Calculated properties

AM05 gives monoclinic AgCrS2 (silver chromium disulfide) in C2/m (-1.2% biaxial strain in the (001) plane) a calculated band gap of 0.36 eV.

DFT (LDA) gives monoclinic RuCo5 in P2/m (+1% uniaxial strain along [010]) a density of states within about 0.2 eV of the Fermi level of 1.591 states/eV per atom, a spin polarisation near the Fermi level of -28.94 % and a largest spin moment on one atom of 1.611 μB.

DFT (PBEsol) gives monoclinic VTi3Si2Ge2 in Pm (+1.2% biaxial strain in the (010) plane) a calculated band gap of 0.00 eV.

DFT (PBEsol) predicts that hexagonal SrAlSn in P6_3/mmc has a bulk modulus of 43 GPa.

DFT (r2SCAN) predicts that ScGaO3 in R32 has a calculated band gap of 4.11 eV.

DFT (LDA) gives KLi2BN2 in I4/mmm (+1% biaxial strain in the (110) plane) a static dielectric constant of 11.9.

DFT (r2SCAN) gives orthorhombic Nb2S5 in Cmmm a density of states at the Fermi level of 0.654 states/eV per atom.

PET-OMat-S (machine-learned potential) gives tetragonal Ti2MnRh in P4/mmm an elastic constant C44 of 64.33 GPa, a Poisson's ratio (Hill average) of 0.314, a longitudinal speed of sound in a polycrystal of 6.202 km/s, a transverse speed of sound in a polycrystal of 3.232 km/s and an elastic Debye temperature of 446.8 K.

When unstrained BaTiO3 (P4mm) is measured, the volume is 12.86 Å³/atom (diffraction). SevenNet-0 (machine-learned potential) gives tetragonal perovskite BTO (-1.5% uniaxial strain along [001]) a volume of 13.5 Å³/atom.

PET-MAD-S 1.6 (machine-learned potential) gives WSiC2 in P3m1 a volume of 11.4 Å³/atom.

DFT (PBEsol) predicts that Al2AsSb in Pmn21 (-4.5% uniaxial strain along [010]) (remark: doubtful) has a mean electronic relative permittivity of 11.17 and a long-wavelength refractive index (mean over directions) of 3.342.

DFT (r2SCAN) gives In3Ga3As5Sb in Cm (remark: doubtful: it includes the strain energy of another functional's geometry) a formation energy of -0.35 eV/atom.